Simulation summary

* tetragonal Ir₃Si (space group I4/mcm, tetragonal): r2SCAN meta-GGA ρ 18.32 g/cm3, energy relative to competing phases 28 meV/atom, E_coh 6.88 eV atom⁻¹, D(EF) 0.58 per eV per atom; vs expt.: density = 18.52 g/cm³ (SeTl type)
* triclinic WSb₁₄O₂₄ (space group P1, triclinic): a calculation of effective masses (r2SCAN on HSE06's structure, without spin-orbit coupling) splitting between the spin-up and spin-down conduction band minima 0.00 eV, energy separation to the next conduction band at the CBM 0.30 eV, closest approach in energy of the top valence band to the next lower band around the VBM 0.04 eV, mh* along the lightest direction 16.99 m_0, splitting between the spin-up and spin-down valence band maxima 0.00 eV, VB1–VB2 splitting at the VBM 0.12 eV
* tetragonal BeZnTe₂ (space group I-42d, tetragonal), temperature: 900, bands: hse06, carriers: electrons, doping: 19: perturbation theory (r2SCAN) ε∞ used in AMSET 7.4
* trigonal Bi₂Ge₂S₅ (space group P-3m1, trigonal): r2SCAN+D4 with the gap of HSE06, with independent particles 193 nm k value of the film 1.88, n_film(193 nm) 0.81
* tetragonal Pt₆ZrSc (space group P4/mmm, tetragonal): r2SCAN, from the Fermi surface average Drude plasma frequency 3.49 eV
* monoclinic Mn₂HgCuO₆ (space group C2/m, monoclinic): Boltzmann equation in r2SCAN+U (remark: without scattering by spins) r2SCAN+U Boltzmann-transport phonon thermal conductivity anisotropy factor (highest/lowest direction) at T = 300 K 5.55, minimum over directions of the lattice thermal conductivity κl at 300 K from Boltzmann transport using r2SCAN with a Hubbard U correction 7.77 W/m-K, r2SCAN+U direction-averaged lattice thermal conductivity κL at 300 K 24.55 W/m-K
* monoclinic Sc₆Sb₅Te (space group C2/m, monoclinic), (10-1) slab: r2SCAN+rVV10 surface energy γ 0.70 J/m^2
* SnB4S7 (space group Pmn21): G0W0 with the Wannier-Mott model (from r2SCAN) (remark: estimated for the indirect exciton, with the direct one at 3.44 eV, and with the binding by the Wannier-Mott model) calculated G0W0+BSE optical gap 3.20 eV
* NiIrB (space group Fdd2): r2SCAN meta-GGA transport spin polarisation Pt (negative for minority spin) 18 %, min. plasma freq. over all directions 2.56 eV, maximum plasma frequency over all directions 3.03 eV, product of bulk resistivity and electron mean free path 17.3 10⁻¹⁶ Ω m², best-axis resistivity scaling figure of merit ρ0 × λ 15.2 10⁻¹⁶ Ω m², resistivity–mean free path product along the least favorable axis 22.9 10⁻¹⁶ Ω m²
* cubic YB₆ (space group Pm-3m, cubic): r2SCAN meta-GGA ρ 3.73 g/cm3, energy relative to competing phases 13 meV/atom, E_coh 6.36 eV atom⁻¹, D(EF) 0.11 per eV per atom; vs expt.: density = 3.72 g/cm³ (cubic, theoretical density)
* rhombohedral NbTa₃Li₄O₁₂ (space group R3, rhombohedral): r2SCAN meta-GGA enthalpy of formation -2.91 eV atom⁻¹
* triclinic Al₁₁O₁₅N (space group P1, triclinic): HSE06 hybrid DFT atomic volume 9.2 Å^3/atom
* tetragonal Co₂SrAs₂ (space group I4/mmm, tetragonal): r2SCAN meta-GGA atomic volume 18.2 Å^3/atom
* cubic Fe₃Si (space group Pm-3m, cubic): r2SCAN meta-GGA max. atomic moment 2.65 Bohr magnetons, magnetic polarization J 1.90 T, Fermi-level spin polarization magnitude 5 %, energy of the lowest non-ferromagnetic order relative to the ferromagnetic state 131 meV per magnetic atom; vs expt.: Fe3Si (DO3 ordered, Fm-3m): ordered moment = 1.35 μB (for Fe, polarized neutron diffraction); Fe3Si (Fm-3m): saturation magnetisation = 1.24 T
* monoclinic HgAgAsS₃ (space group Cc, monoclinic): r2SCAN+rVV10 ρ 6.05 g/cm3, energy relative to competing phases 2 meV/atom, E_coh 2.90 eV atom⁻¹; vs expt.: density = 6.11 g/cm³ (laffittite)
* orthorhombic ZrY₂N₂ (space group Immm, orthorhombic): r2SCAN meta-GGA 300 K resistivity of 8-nm-wide square nanowires from r2SCAN, corrected for spin-orbit interaction where applicable 45.8 μΩ·cm, τ_Drude (300 K, r2SCAN, SOC-corrected where applicable) 7.5 fs, phonon-limited electrical resistivity at 77 K from the Ziman formula 3.67 μΩ·cm, ħω_p (r2SCAN, incl. any SOC correction) 4.12 eV, phonon-limited TCR at 300 K (r2SCAN, including any SOC correction) 0.418 % per K, r2SCAN electrical resistivity anisotropy ratio (max/min, including any SOC correction) 1.29
* orthorhombic Ag₃SbS₄ (space group Pmn2₁, orthorhombic): r2SCAN+rVV10 atomic volume 23.7 Å^3/atom
* tetragonal SnBe₂SiSb₄ (space group I-4, tetragonal): r2SCAN meta-GGA aa component of the lattice thermal conductivity tensor at 300 K (BTE with r2SCAN force constants) 27.14 W/m-K, component of the lattice thermal conductivity tensor along b at 300 K (DFT-r2SCAN, BTE) 27.14 W/m-K, c-axis κ_lat at 300 K from first-principles Boltzmann transport (r²SCAN) 22.98 W/m-K, κ-weighted median phonon MFP (r2SCAN, BTE, 300 K) 392.5 nm, lattice contribution to the thermal conductivity at 300 K (directional average, single isotope per element, r2SCAN + BTE) 26.89 W/m-K, four-phonon contribution to the total scattering rate of heat-carrying phonons at 300 K (BTE, r2SCAN) 7.6 %
* orthorhombic Cd₅RhTb₆ (space group Immm, orthorhombic): Meep, on r2SCAN dense-line contrast of the mask 93.7 %, mask-induced best-focus difference between two pitches 11.3 nm
* Zn2SnGeP4 (space group I-4): r2SCAN meta-GGA lattice thermal conductivity along the most conductive direction at 300 K (BTE, r2SCAN) 32.72 W/m-K
* orthorhombic GeS: HSE06 hybrid DFT calculated direct band gap 1.70 eV; vs expt.: smallest direct gap = 1.6 eV (single crystal, room-temperature absorption)
* W10O29 (space group P2/m): r2SCAN+U ρ 7.08 g/cm3, energy relative to competing phases 8 meV/atom, D(EF) 0.09 per eV per atom; vs expt.: density = 7.15 g/cm³ (β-tungsten oxide (WO2.9), monoclinic)
* Mg4CdTe5 (space group P3m1): r2SCAN+rVV10 ρ 4.18 g/cm3, energy relative to competing phases 1 meV/atom, E_coh 3.04 eV atom⁻¹
* CuPN2 (space group I-42d): r2SCAN+rVV10 lattice thermal conductivity along the most conductive direction at 300 K (BTE, r2SCAN) 19.32 W/m-K
* orthorhombic Hf₃CN₂ (space group Immm, orthorhombic): r2SCAN meta-GGA enthalpy of formation -1.68 eV atom⁻¹
* rhombohedral Al₄CdAs₄S (space group R3m, rhombohedral): r2SCAN meta-GGA aa component of the lattice thermal conductivity tensor at 300 K (BTE with r2SCAN force constants) 25.65 W/m-K, component of the lattice thermal conductivity tensor along b at 300 K (DFT-r2SCAN, BTE) 25.65 W/m-K, c-axis κ_lat at 300 K from first-principles Boltzmann transport (r²SCAN) 8.72 W/m-K, κ-weighted median phonon MFP (r2SCAN, BTE, 300 K) 93.1 nm, lattice contribution to the thermal conductivity at 300 K (directional average, single isotope per element, r2SCAN + BTE) 20.24 W/m-K, four-phonon contribution to the total scattering rate of heat-carrying phonons at 300 K (BTE, r2SCAN) 13.9 %
* tetragonal Ga₂CuAsSe₂ (space group I-4m2, tetragonal): r2SCAN+rVV10 ρ 5.51 g/cm3, energy relative to competing phases 13 meV/atom, E_coh 3.61 eV atom⁻¹
* rhombohedral AlFe₃Y₂ (space group R-3m, rhombohedral): r2SCAN, for the best-conducting or the mean polarisation (remark: above a zero of ε1 at 0.31 eV that is too damped to count) first plasmon energy Ep (best-conducting or mean polarisation) 15.10 eV
* orthorhombic HfPbS₃ (space group Pnma, orthorhombic): HSE06, with r2SCAN's spin-orbit correction calculated photodiode band gap 1.68 eV
* hexagonal AuSb (space group P6₃/mmc, hexagonal), (10-11) slab: r2SCAN+rVV10 electron work function 4.71 eV
* rhombohedral ScBiS₃ (space group R3c, rhombohedral): r2SCAN+rVV10 shear modulus μ 27 GPa, E-modulus 71 GPa
* monoclinic Cu₂Th₃Ge₄ (space group C2/m, monoclinic): the bands' velocities (r2SCAN, with PBEsol's spin-orbit correction) intraband plasma energy at the r2SCAN level 1.74 eV